First-principles data

As measured, unstrained SrIn2O4 (tunnel structure, Pnma) has a band gap of 3.6 eV.
Q: What does r2SCAN-L give for SrIn2O4 in Ama2 (+1.5% biaxial strain in the (001) plane)?
A: The theoretical minimum direct band gap is 1.522 eV.

Measurements on unstrained ZnSnSb2 (I-42d) find a band gap of 0.4 eV.
Task: estimate the DFT-HSE06 result for ZnSnSb2 in I-42d (-1% biaxial strain in the (110) plane).
Answer: theoretical minimum direct band gap 0.509 eV, energy relative to the unstrained structure 1.977 meV atom⁻¹ and average in-plane stress (tensile positive) -1.011 GPa

Task: estimate the DFT-PBEsol result for gahnite (ZnAl2O4) (+4.5% shear strain between [001] and [110]).
Answer: theoretical minimum direct band gap 3.753 eV

Task: estimate the evGW0@r2SCAN result for BaTa2Se2S4 in Cm (at 0.5 GPa).
Answer: theoretical minimum direct band gap 2.184 eV

When SnS2 (P-3m1) is measured, the smallest direct gap is 2.88 eV (optical measurement).
Task: estimate the DFT-PBEsol result for SnS2 in Fd-3m.
Answer: theoretical minimum direct band gap 1.166 eV

Q: What does DD-r2SCANH+SOC give for NaAlS2 in R-3m?
A: The theoretical minimum direct band gap is 2.671 eV.

Task: estimate the HSE12s result for Cd3Hg5O8 in P1.
Answer: theoretical minimum direct band gap 1.746 eV

Q: What does PBE0 give for In3AlP2Sb2 in Amm2 (+2% uniaxial strain along [100])?
A: The theoretical minimum direct band gap is 1.205 eV.